Computed values

Task: estimate the r²SCAN+D3 result for B2 HfRu.
Answer: energy of formation -0.9 eV per atom
In the lab, HfRu (Pm-3m) shows a formation enthalpy of -184 kJ/mol (by calorimetry).

Task: estimate the DFT-r2SCAN result for cubic SiB₆.
Answer: energy of formation 0.5 eV per atom
As measured, SiB6 (phase not stated) has a formation enthalpy of -122 kJ/mol.

Q: What does vdW-DF3-opt2 give for dwornikite (NiSO₄·H₂O)?
A: The energy of formation is -1.2 eV per atom.

Task: estimate the BLYP result for α-CdSO₄.
Answer: energy of formation -1.3 eV per atom
In experiments on CdSO4 (Pmn21), the formation enthalpy is -935 kJ/mol (298 K).

Q: What does DFT-r2SCAN give for δ-Y₂S₃ (P2₁/m, No. 11)?
A: The energy of formation is -2.4 eV per atom.
Experiment gives it a formation enthalpy of -1180 kJ/mol (298 K).

Q: What does B3LYP give for La2MgTiO6 (P21/c)?
A: The energy of formation is -3.6 eV per atom.

Q: What does r²SCAN+rVV10 give for MgAl2O4 spinel (Fd-3m)?
A: The energy of formation is -3.3 eV per atom.
Experiment gives MgAl2O4 (Fd-3m) a formation enthalpy of -2312.9 kJ/mol (cubic, 298 K).

Task: estimate the vdW-DF-cx result for rhombohedral CsGeBr3 (R3m).
Answer: energy of formation -1.2 eV per atom